First-principles data

* anatase TiO2 (I41/amd), +2.4% biaxial strain in the (001) plane: GW (G0W0@PBEsol) computed E_g 3.37 eV [experiment: unstrained TiO2 (anatase, I41/amd): band gap = 3.18 eV]
* VW2N3 (Amm2): DFT (PBE) computed E_g 0.00 eV
* Hf2Si2SO7 (Cm): DFT (r2SCAN) computed E_g 3.88 eV
* ZrN (P63/mmc), uniaxial [0001] strain of +1%, laterally clamped: PBEsol+SOC computed E_g 0.00 eV [experiment: unstrained ZrN (NaCl type, Fm-3m): band gap = 0 eV (a metal, no gap)]
* CaPbHf2O6 (Amm2): GW (G0W0@PBE) computed E_g 4.34 eV
* SnCdO2 (P21/m): HSE06@PBE computed E_g 1.08 eV
* BaMn2As2 (I4/mmm), magnetic moments reversed on every other (110) plane: AM05 computed E_g 0.00 eV [experiment: BaMn2As2 (I4/mmm): band gap = 0.86 eV (single crystal, infrared transmission)]
* ZnSnPbCl6 (P312), cell parameters taken from CdSnPbCl6: HSE03 computed E_g 2.35 eV
* delafossite AgAlO2 (R-3m): GW (G0W0@PBE) computed E_g 2.59 eV [experiment: band gap = 3.2 eV (3-layer polytype, powder, diffuse reflectance)]
* Bi2TiMoO8 (C2): MS2 computed E_g 1.83 eV
* PtSSe (P3m1), -1% uniaxial deformation along [1-100]: PBE+D3(BJ) computed E_g 0.00 eV
* WNb2C3 (P-3m1), -1% biaxial strain in the (0001) plane: DFT (PBE) computed E_g 0.00 eV
* β-AgBiSe2, +3.6% uniaxial deformation along [11-20]: WC computed E_g 0.00 eV [experiment: unstrained AgBiSe2 (P-3m1): band gap = 0.6 eV (at an unstated temperature)]
* AsI3, isolated sheet, +2% in-plane biaxial strain: DFT (PBEsol) computed E_g 2.23 eV
* Ti2ZrMoSi4 (Pm), uniaxial [100] strain of +3.6%, laterally clamped: DFT (LDA) computed E_g 0.00 eV
* HfZr2VO8 (C222): DFT (PBEsol) computed E_g 0.00 eV
* ordered Hg0.5Zn0.5Se (P2): DFT (PBEsol) (remark: doubtful: the gap is so narrow that the bands may be crossed or inverted) computed E_g 0.05 eV
* 6H-SiC (P63mc), started as P63mc: DFT (PBEsol) computed E_g 1.92 eV [experiment: band gap = 3.0 eV (6H, UV-Vis-NIR transmission)]
* Sr2HfSnO6 (P4/mcc): HSE06@PBE computed E_g 5.42 eV
* ordered Sn0.2Si0.8 (R3m): DFT (r2SCAN) computed E_g 0.24 eV
* Cr2MnP3 (P-3m1), cell parameters taken from Cr2MnAs3: SCAN computed E_g 0.00 eV
* Mn3Co4 (R-3m): DFT (r2SCAN) computed E_g 0.00 eV
* AlPS4 (I222): DFT (LDA) (remark: doubtful: it relaxed to a cell whose proportions differ from the given one's by over 8%) computed E_g 1.96 eV
* hexagonal GeO2: GW (G0W0@PBE) computed E_g 5.70 eV [experiment: band gap = 6.6 eV (hexagonal, quartz type)]
* ordered WS0.5Se1.5 (P3m1), -0.75% uniaxial deformation along [1-100]: hybrid DFT (HSE06) computed E_g 1.40 eV
* Ca2TiVO6 (P4/mmm): HSE03 computed E_g 0.00 eV
* Hf2Zr2CN3 (Imm2), (010) biaxial strain, ε = +2%: DFT (PBEsol) computed E_g 0.00 eV
* Mg4Zn3O7 (R-3m), R-3m order with 14% unlike pairs: DFT (PBEsol) computed E_g 1.93 eV
* GaAlNP (Cm), (010) biaxial strain, ε = -3%: HSE06@PBE computed E_g 1.22 eV
* ordered Mo0.5W0.5O3 (Amm2), (001) biaxial strain, ε = -1.6%: DFT (r2SCAN) computed E_g 1.90 eV
* YLuTa2O8 (C2), +3% uniaxial strain along [010]: DFT (PBEsol) computed E_g 3.92 eV
* Ga2InP2As (P3m1), under 6 GPa pressure: PBE0@PBE computed E_g 2.02 eV